* M'-type TaLuO₄, +1% biaxial strain in the (100) plane: r2SCAN meta-GGA cell volume per atom 12.1 Å3/atom; vs observed: unstrained TaLuO4 (P2/c): volume 11.92 Å³/atom (diffraction)